Simulation summary

## orthorhombic Ag₂InSn (#65)
r2SCAN meta-GGA results
remark: doubtful
density of electronic states g(E) within roughly 0.2 eV on either side of the Fermi level: 0.279 states/eV per atom

## Cd3HgZn2Se6 (P3m1), +0.75% biaxial strain in the (0001) plane
HSE06@PBE results
calculated smallest valence-to-conduction band gap at the same k-point: 0.928 eV

## tetragonal BaCaZr₂O₆ (#123)
DFT (PBEsol) results
calculated smallest valence-to-conduction band gap at the same k-point: 3.473 eV

## D022 VAl₃
PET-OMat-S (machine-learned potential) results
E_f: -0.3 eV/atom
experimental value: formation enthalpy = -111 kJ/mol (at 298 K, by calorimetry)

## orthorhombic MnCoB₂ (#31), +1.6% uniaxial strain along [100]
DFT-LDA results
density of electronic states g(E) within roughly 0.2 eV on either side of the Fermi level: 0.568 states/eV per atom
DOS spin polarization near E_F: -44.27 %
max. atomic spin moment m_s: 1.574 μ_B

## Fe5Co2 (C2/m)
MACE-MPA-0 (machine-learned potential) results
lowest zone-center optical phonon frequency (negative if imaginary): 155.3 cm⁻¹

## Pt2Pd3RuSi3 (Pm), -0.75% uniaxial strain along [100]
r2SCAN meta-GGA results
maximum distance from Si to its first-shell neighbors: 2.618 Å
mean strain normal to the load axis: 0.336 %

## trigonal VSnS₂Se₂ (#156), +0.8% biaxial strain in the (0001) plane
PBE+D3(BJ) results
density of electronic states g(E) within roughly 0.2 eV on either side of the Fermi level: 0.426 states/eV per atom
DOS spin polarization near E_F: 76.68 %
max. atomic spin moment m_s: 1.197 μ_B
strain energy per atom: 1.096 meV atom⁻¹
half-trace of the in-plane stress tensor (compression negative): 0.951 GPa